First-principles data

Within DFT-LDA, SnPtS$_{4}$ [C2/m] (remark: without LO-TO splitting) is found to have a highest-frequency Γ mode without LO–TO splitting of 339 cm^-1.
In$_{5}$GaAs$_{6}$ [Cm] was studied in PET-OMat-S+D3(BJ) (machine-learned potential) (remark: without LO-TO splitting), where its highest-frequency Γ mode without LO–TO splitting equals 235 cm^-1.
Within PET-OMat-S (machine-learned potential), TiVSi$_{4}$ [Amm2] (remark: without LO-TO splitting) is found to have a highest-frequency Γ mode without LO–TO splitting of 455 cm^-1.
Within EAM (force field), Fe$_{2}$PtPd [Pmmm] (remark: without LO-TO splitting) is found to have a highest-frequency Γ mode without LO–TO splitting of 244 cm^-1.
Ni$_{3}$Al$_{4}$ [C2/m] was studied in EAM (force field) (remark: without LO-TO splitting), where its highest-frequency Γ mode without LO–TO splitting equals 374 cm^-1.
Pb$_{3}$S$_{2}$Se [P-3m1] was studied in DFT-LDA (remark: without LO-TO splitting), where its highest-frequency Γ mode without LO–TO splitting equals 233 cm^-1.
Within PET-OMAD-S+D3(BJ) (machine-learned potential), ZrSnS$_{2}$Se$_{2}$ [Pm] (remark: without LO-TO splitting) is found to have a highest-frequency Γ mode without LO–TO splitting of 320 cm^-1.
Ga$_{2}$AlP$_{2}$As [P3m1] was studied in PET-MAD-S 1.6 (machine-learned potential) (remark: without LO-TO splitting), where its highest-frequency Γ mode without LO–TO splitting equals 419 cm^-1.
Within DFT (PBEsol), ScTaO4 [I-4m2] (remark: without LO-TO splitting) is found to have a highest-frequency Γ mode without LO–TO splitting of 676 cm^-1.
Within MACE-MPA-0 (machine-learned potential), Zn$_{2}$SiO$_{4}$ [Pbam] (remark: without LO-TO splitting) is found to have a highest-frequency Γ mode without LO–TO splitting of 734 cm^-1.
Within DFT (PBE), MgBe$_{3}$O$_{4}$ [P3m1] (remark: without LO-TO splitting) is found to have a highest-frequency Γ mode without LO–TO splitting of 995 cm^-1.
Within PET-MAD-S 1.6 (machine-learned potential), NaBiSSe [R3m] (remark: without LO-TO splitting) is found to have a highest-frequency Γ mode without LO–TO splitting of 225 cm^-1.
CdHgZnTe$_{3}$ [Imm2] was studied in Stillinger-Weber (force field) (remark: without LO-TO splitting), where its highest-frequency Γ mode without LO–TO splitting equals 258 cm^-1.
HfTi$_{2}$N$_{2}$O [I4mm] was studied in SevenNet-0 (machine-learned potential) (remark: without LO-TO splitting), where its highest-frequency Γ mode without LO–TO splitting equals 572 cm^-1.
Al$_{5}$GaN$_{6}$ [P31m] was studied in SevenNet-l3i5+D3(BJ) (machine-learned potential) (remark: without LO-TO splitting), where its highest-frequency Γ mode without LO–TO splitting equals 735 cm^-1.
Within rev-vdW-DF2, BN [Fmm2] (remark: without LO-TO splitting) is found to have a highest-frequency Γ mode without LO–TO splitting of 1347 cm^-1. When BN (hexagonal, P63/mmc) is measured, the highest zone-centre phonon is 1370 cm⁻¹ (Lorentz oscillator parameters from literature infrared data).